Y2SeO6 in I-42m (-3% biaxial strain in the (110) plane) was studied in PET-MAD-S 1.6 (machine-learned potential), where its energy relative to the unstrained structure equals 20.47 meV atom⁻¹ and its mean biaxial stress (tension positive) equals -8.365 GPa.
InAt in Fm-3m was studied in PBEsol, where its C44 equals 2.92 GPa, its isotropic Poisson ratio (VRH) equals 0.312, its longitudinal sound velocity v_l (polycrystalline) equals 2.075 km s⁻¹, its v_t (polycrystal) equals 1.084 km s⁻¹ and its Debye temperature from elastic constants equals 104.8 K.
Within PBEsol, Ba4Ni in Fdd2 (+1% biaxial strain in the (001) plane) is found to have an average volume per atom of 48.5 Å3/atom.
Within r2SCAN+rVV10, rhombohedral SbN9 in R-3, no. 148 is found to have a CBM effective mass of 1.68 m_e.
oxammite (C2H10N2O5) was studied in TASK, where its theoretical VBM–CBM gap equals 4.26 eV.
rhombohedral Zn4Hg3Se3Te4 in R3m, no. 160 ((0001) plane strained biaxially by -1%) was studied in PBEsol, where its energy relative to the unstrained structure equals 1.568 meV atom⁻¹ and its mean biaxial stress (tension positive) equals -0.838 GPa.
Within PBEsol, MnPdS2 in R-3m is found to have an orbital moment m_orb of the most strongly magnetic element of 0.009 μB.
cubic CdVF6 in Fm-3m, no. 225 (ferromagnetically ordered) was studied in r²SCAN, where its magnetic moment per atom equals 0.12 μ_B/atom.
Ba5YN6 in C2/m was studied in PBEsol, where its crystal density equals 5.912 g/cc, its avg. NN distance r_NN equals 2.541 Å and its first-shell ⟨d⟩ at the N site equals 2.439 Å.
Within MACE-MPA-0 (machine-learned potential), orthorhombic antiperovskite Ca3SiO in Pnma, no. 62 is found to have a formation enthalpy of -1.54 eV per atom.
trigonal YScAu2Pb2 in P3m1, no. 156 was studied in HSE06, where its theoretical VBM–CBM gap equals 0.00 eV.
Within HSE06, orthorhombic lithium orthotantalate in Pmn2_1, no. 31 (at a pressure of 5 GPa) is found to have a theoretical VBM–CBM gap of 5.49 eV. Experiment gives Li3TaO4 (alloy, Fm-3m) at ambient pressure a band gap of 4.65 eV.